With r2SCAN, we obtain for MgLaNi2In2 (P-3m1) a density of 6.827 g/cm3, an average nearest-neighbor distance ⟨dNN⟩ of 2.769 Å, a lattice parameter a of 4.473 Å, a lattice parameter c of 7.164 Å and a mean distance between the indium site and the 4 closest atoms of 2.624 Å.
With PBEsol, we obtain for Co3CuInBi (P3m1) a density of 11.18 g/cm3, an average nearest-neighbor distance ⟨dNN⟩ of 2.552 Å, a lattice parameter a of 4.280 Å, a lattice parameter c of 5.284 Å and an average distance from the Co site to its first coordination shell of 2.750 Å.
Experimentally, RhMn (P4/mmm) has a = 2.779, c = 3.56 Å (diffraction). With PBEsol, we obtain for CuAu-I-type RhMn a density of 10.41 g/cm3, an average nearest-neighbor distance ⟨dNN⟩ of 2.588 Å, a lattice parameter a of 2.662 Å, a lattice parameter c of 3.552 Å and a mean distance between the rhodium site and the 12 closest atoms of 2.613 Å.
With PBEsol, we obtain for MgCdY6Sn4 (P4/mmm, tetragonal) a density of 6.166 g/cm3, an average nearest-neighbor distance ⟨dNN⟩ of 3.207 Å, a lattice parameter a of 3.746 Å, a lattice parameter c of 21.97 Å and a mean distance between the tin site and the 8 closest atoms of 3.230 Å.
Calculations on Cs2BaZn2Te4 (C2/m, monoclinic) with PBEsol yield a density of 5.088 g/cm3, an average nearest-neighbor distance ⟨dNN⟩ of 2.963 Å, a lattice parameter a of 17.76 Å, a lattice parameter b of 4.551 Å, a lattice parameter c of 9.032 Å and a lattice parameter β (conventional cell) of 111.0 degrees.
In experiments on HfFe2 (Fd-3m), a = 7.028 Å (C15, 298 K). Calculations on HfFe2 (Fd-3m) with PBEsol yield a density of 11.87 g/cm3, an average nearest-neighbor distance ⟨dNN⟩ of 2.570 Å, a lattice parameter a of 6.873 Å and a mean distance between the hafnium site and the 16 closest atoms of 2.881 Å.
Calculations on La2Co2PbGe3Si2 (Iba2, orthorhombic) with r2SCAN yield a density of 7.564 g/cm3, an average nearest-neighbor distance ⟨dNN⟩ of 2.463 Å, a lattice parameter a of 6.244 Å, a lattice parameter b of 12.44 Å and a lattice parameter c of 9.913 Å.
With r2SCAN, we obtain for Ag6BiSbO8 (R3, rhombohedral) a density of 7.853 g/cm3, an average nearest-neighbor distance ⟨dNN⟩ of 2.091 Å, a lattice parameter a of 8.372 Å, a lattice parameter c of 11.56 Å and a mean distance between the antimony site and the 4 closest atoms of 1.952 Å.
With r2SCAN, we obtain for Al5PtPd2 (I4/mmm, tetragonal) a density of 7.754 g/cm3, an average nearest-neighbor distance ⟨dNN⟩ of 2.606 Å, a lattice parameter a of 3.946 Å, a lattice parameter c of 14.93 Å and a mean distance between the palladium site and the 12 closest atoms of 2.725 Å.
With PBEsol, we obtain for CeIr3B (Pm-3m, cubic) a density of 16.06 g/cm3, an average nearest-neighbor distance ⟨dNN⟩ of 2.286 Å, a lattice parameter a of 4.221 Å and a mean distance between the iridium site and the 2 closest atoms of 2.111 Å.
Calculations on Mn2PdNi6 (C2/m) with r2SCAN yield a density of 8.895 g/cm3, an average nearest-neighbor distance ⟨dNN⟩ of 2.470 Å, a lattice parameter a of 8.023 Å, a lattice parameter b of 3.645 Å, a lattice parameter c of 7.630 Å and a lattice parameter β (conventional cell) of 108.0 degrees.
With r2SCAN, we obtain for Ba2Cu2PSbF2 (P4mm, tetragonal) a density of 5.812 g/cm3, an average nearest-neighbor distance ⟨dNN⟩ of 2.521 Å, a lattice parameter a of 4.234 Å, a lattice parameter c of 9.442 Å and a mean distance between the phosphorus site and the 4 closest atoms of 2.356 Å.
Calculations on Cs3MoO8 (I-42m, tetragonal) with r2SCAN yield a density of 4.533 g/cm3, an average nearest-neighbor distance ⟨dNN⟩ of 1.896 Å, a lattice parameter a of 7.422 Å, a lattice parameter c of 8.281 Å and a mean distance between the molybdenum site and the 8 closest atoms of 2.026 Å.
With r2SCAN, we obtain for ULa2O6 (P-3m1, trigonal) a density of 7.780 g/cm3, an average nearest-neighbor distance ⟨dNN⟩ of 2.234 Å, a lattice parameter a of 3.936 Å, a lattice parameter c of 9.731 Å and a mean distance between the lanthanum site and the 7 closest atoms of 2.489 Å.
With r2SCAN, we obtain for KRbLiHgF6 (P4/nmm, tetragonal) a density of 5.020 g/cm3, an average nearest-neighbor distance ⟨dNN⟩ of 2.210 Å, a lattice parameter a of 5.938 Å and a lattice parameter c of 8.369 Å.
With PBEsol, we obtain for Au2Al2SeS3 (C2) a density of 6.209 g/cm3, an average nearest-neighbor distance ⟨dNN⟩ of 2.312 Å, a lattice parameter b of 5.734 Å, a lattice parameter c of 5.663 Å and a lattice parameter β (conventional cell) of 118.0 degrees.